First-principles data

crystal	space group	case	method	calculated direct band gap [eV]	measured
antifluorite Li2O	-	(111) biaxial strain, ε = +1.2%	PW91	5.262	-
zinc-blende BP	F-43m	+2.4% uniaxial strain along [001]	DFT (PBEsol)	3.216	BP (F-43m): smallest direct gap = 4.25 eV (film, photo- and electroreflectance)
AlBP2	P-4m2, no. 115	ε_[100] = -1%, uniaxial	PBE0	2.176	-
rock-salt TlCl	Fm-3m	-	PBE0	3.589	TlCl (CsCl structure, Pm-3m): smallest direct gap = 3.41 eV (4.2 K, X6+ to X6-)
Al2PSb	P-4m2, no. 115	ε_[100] = -1%, uniaxial	DFT (PBE)	0.579	-
antifluorite Li2S	-	(110) biaxial strain, ε = +1.5%	GLLB-SC	6.865	-
rock-salt CaS	-	external pressure of 1 GPa	DFT-LDA	2.966	CaS (Fm-3m) at ambient pressure: smallest direct gap = 5.3 eV
CuAu-ordered InGaP2	P-4m2, no. 115	(001) biaxial strain, ε = +1%	DFT (PBE)	0.946	unstrained Ga0.5In0.5P (alloy, F-43m): band gap = 1.9 eV (298 K, direct, disordered, lattice-matched to GaAs, spectroscopic ellipsometry)
Janus SnSSe	P3m1	+3% biaxial strain in the (0001) plane, other dimensions held	GW (G0W0@PBE)	1.205	-
cubic InP	F-43m, no. 216	external pressure of 8 GPa	SCAN	1.531	InP (F-43m) at ambient pressure: band gap = 1.41 eV (direct)
SrCd2Sb2	P-3m1, no. 164	with the lattice vectors of SrZn2Sb2	DFT (PBE)	0.514	-
BAlN2	R3m, no. 160	-	RPBE	4.042	-